Computed values

Compound; Symmetry; System; Method; Remark; Result; expt.
ordered Sn0.375Si0.625; P-43m; -; PBEsol; -; lowest zone-centre optic mode frequency (negative when imaginary) 64.83 cm-1; -
NaBiTiSnO6; R3; -1% uniaxial strain along [11-20]; PBEsol; doubtful; hole effective mass (harmonic mean over directions) 1.515 m_0; -
Ru2IrNi; P-6m2; -; r2SCAN+rVV10; -; theoretical E_gap 0.00 eV; -
NaCdSb; Pnma; under biaxial strain of -2.4% in the (100) plane; PBEsol; -; cell volume per atom 25.5 A^3/atom; -
NiTa2O6; P-1; +2% biaxial strain in the (001) plane; PET-OMat-S (machine-learned potential); -; "total energy per atom referenced to zero strain 4.327 meV atom⁻¹; avg. in-plane stress (+ = tension) 2.471 GPa"; -
ordered NiGe0.25Si0.75; Pm; under 4 GPa pressure; PET-OMat-S (machine-learned potential); -; cell volume per atom 12.2 A^3/atom; -
KAu5; P6/mmm; -; PET-OMat-S (machine-learned potential); -; formation energy -0.25 eV/atom; -
TaGe; Fm-3m; same cell size and shape as HfGe; PBEsol; -; "ν_VRH 0.290; polycrystalline longitudinal sound velocity 3.999 km s⁻¹; speed of sound (shear waves, polycrystal) 2.173 km s⁻¹; Debye temperature (elastic) 268.4 K"; -
zinc-blende ZnS; F-43m; +0.8% uniaxial deformation along [001]; Stillinger-Weber (force field); without LO-TO splitting; highest-frequency Γ mode without LO–TO splitting 473 cm-1; unstrained ZnS (F-43m): highest zone-centre phonon = 278 cm⁻¹ (at 16 K, by Raman scattering)
ZrPtS4; P2/m; -0.75% biaxial strain in the (100) plane; r2SCAN+D3(BJ); -; "length of lattice vector a 5.810 Å; cell parameter along the b axis 3.587 Å; cell parameter along the c axis 5.874 Å; density 5.626 g/cc; ⟨dNN⟩ 2.443 Å; shortest S–neighbor distance in the first coordination shell 2.413 Å"; -
GeSb2Te4; -; freestanding sheet, uniaxially strained in-plane by -1%, normal to a shortest lattice vector; HSE06@PBE; doubtful; ionisation energy 4.65 eV; -
Si5Ge4Sn; R3m; at 4 GPa; r2SCAN; -; volume change -4.493 %; -